BaSm2PdO5 (P4/mbm): theory against experiment

### Volume
| source | value | notes |
|---|---|---|
| expt. | 14.52 Å³/atom | diffraction |
| r²SCAN | 14.55 Å³/atom | calculated |
| GGA-PBE | 14.87 Å³/atom | calculated |